formula & symmetry & system & experimental value & method & remark & result \\
\hline
hexagonal Na3Sb & P63/mmc & - & band gap 1.1 eV (α) & r2SCAN & - & computed band gap 0.98 eV \\
MgZnPI & No. 156 & under 8 GPa & - & HSE06@PBE & - & computed band gap 2.12 eV \\
alpha-Ti & - & - & - & LDA & - & density of states within about 0.2 eV of the Fermi level 1.135 states/eV per atom; mean Fermi velocity 2.628 10⁵ m/s \\
In2Ca2AsSb & No. 99 & - & - & PBE & - & volume 29.8 Å³/atom \\
Sc2InGaAl2N6 & No. 1 & - & - & PBE & doubtful: it includes the strain energy of another functional's geometry & energy relative to the C2 order with 71% unlike pairs -4.336 meV/atom \\
CdZnSSe & No. 156 & - & Cd0.5Zn0.5S0.5Se0.5 (wurtzite, P63mc): band gap 2.45 eV (film, 300 K, optical transmission) & HSE06@PBE & - & computed smallest direct gap 1.671 eV \\
Nb3VCN3 & No. 25 & under uniaxial strain of -1% in the [010] direction & - & PET-OMAD-S (machine-learned potential) & - & energy relative to the unstrained cell 1.735 meV/atom; uniaxial stress, positive in tension -5.574 GPa \\
BiSbSeTe2 & No. 12 & - & - & r²SCAN+D3(BJ) & - & computed smallest direct gap 0.301 eV \\
zincblende GaSb & No. 216 & under uniaxial strain of -3% in the [111] direction & unstrained GaSb (zinc blende, F-43m): highest zone-centre phonon 225.6 cm⁻¹ (Raman scattering) & PBEsol & without LO-TO splitting & highest zone-center phonon 227 cm-1 \\
zincblende AlP & - & - & Vickers hardness 9.4 GPa (zincblende), Debye temperature 687 K (300 K) & LDA & - & Poisson's ratio (Hill average) 0.276; Vickers hardness (empirical estimate) 7.166 GPa; longitudinal speed of sound in a polycrystal 7.990 km/s; transverse speed of sound in a polycrystal 4.446 km/s; elastic Debye temperature 542.7 K \\
Ba2Mn2Sb2O & P63/mmc & -1.5% uniaxial strain along [0001] & unstrained Ba2Mn2Sb2O (P63/mmc): volume 27.50 Å³/atom (diffraction) & PET-OMat-S (machine-learned potential) & - & volume 28.9 Å³/atom \\
HfWO4 & No. 7 & biaxially strained by +0.5% in the (001) plane & - & PBE & - & density of states within about 0.4 eV of the Fermi level 0.365 states/eV per atom; energy relative to the unstrained cell 0.474 meV/atom; mean in-plane stress, positive in tension 1.552 GPa \\
SnGe2SiO8 & No. 6 & under uniaxial strain of -4.5% in the [010] direction & - & PBEsol & - & longest distance from Si to its first shell of neighbours 1.820 Å; mean transverse strain 1.554 % \\
WMo & No. 67 & - & - & PBEsol & - & volume 15.5 Å³/atom \\
rutile MoO2 & P42/mnm & started as rutile & volume 11.02 Å³/atom (diffraction) & PBEsol & doubtful: the cell isn't fully relaxed & volume 11.3 Å³/atom \\
Ti3Zn5 & No. 123 & - & - & PBE & - & density of states within about 0.2 eV of the Fermi level 0.802 states/eV per atom; spin polarisation near the Fermi level -6.83 % \\
TaNbSb2 & No. 7 & - & - & PBEsol & - & density 10.38 g/cm³; mean distance to the nearest neighbour 2.770 Å; lattice constant a 5.226 Å; lattice constant b 5.228 Å; lattice constant c 6.598 Å; β of the conventional cell 113.3 ° \\
CoBr2 & - & sheet, on the lattice of CoCl2 & - & r2SCAN & - & ionization potential 6.21 eV \\
MoCrS6 & No. 6 & - & - & PBE+D3(BJ) & doubtful: the gap is so narrow that the bands may be crossed or inverted & computed band gap 0.11 eV \\
CdZn2STe2 & No. 8 & - & - & r2SCAN & - & volume 27.2 Å³/atom \\
ScCu2GaO4 & No. 164 & - & - & LDA & - & lowest optical phonon at the zone centre (negative if imaginary) 50.73 cm⁻¹; mean electronic relative permittivity 6.049 \\
Nb3ZrN4 & C2/m & - & - & LDA & - & density of states within about 0.2 eV of the Fermi level 0.315 states/eV per atom \\
CuAu-I ordered InGaAs2 & P-4m2 & +3% uniaxial strain along [110], other dimensions held & - & PBE & - & energy relative to the unstrained cell 5.862 meV/atom; uniaxial stress, positive in tension 2.318 GPa \\
3C-SiC & - & - & band gap 2.39 eV (3C, 298 K) & GW (G0W0@LDA) & - & computed band gap 2.29 eV \\
ZrSe2 & No. 14 & - & - & rVV10 & - & bulk modulus 51 GPa \\
SnSi2Ge3 & No. 44 & - & - & SevenNet-l3i5 (machine-learned potential) & - & shear modulus (Hill average) 29.38 GPa; Young's modulus (Hill average) 77.11 GPa \\
NbWCo4 & No. 216 & - & - & WC & - & density of states within about 0.2 eV of the Fermi level 1.705 states/eV per atom; largest spin moment on one atom 0.000 μB \\
Ta3Mo5 & No. 47 & biaxially strained by +3% in the (010) plane & - & r2SCAN & - & density of states within about 0.2 eV of the Fermi level 0.580 states/eV per atom; energy relative to the unstrained cell 30.36 meV/atom; mean in-plane stress, positive in tension 9.531 GPa \\
Zr3TiN4 & No. 47 & biaxially strained by +1.6% in the (010) plane & - & LDA & - & density of states within about 0.2 eV of the Fermi level 0.379 states/eV per atom \\
CsKFe4As4 & No. 65 & under uniaxial strain of -2.25% in the [100] direction & - & rSCAN & - & computed band gap 0.00 eV \\
cubic BaNbO3 & - & under uniaxial strain of -0.75% in the [110] direction & - & r2SCAN & - & density of states within about 0.2 eV of the Fermi level 0.249 states/eV per atom; energy relative to the unstrained cell 0.568 meV/atom; uniaxial stress, positive in tension -1.785 GPa \\
Ga2B2N3P & Pmm2 & at 2 GPa & - & LDA & - & density of states within about 0.2 eV of the Fermi level 0.186 states/eV per atom \\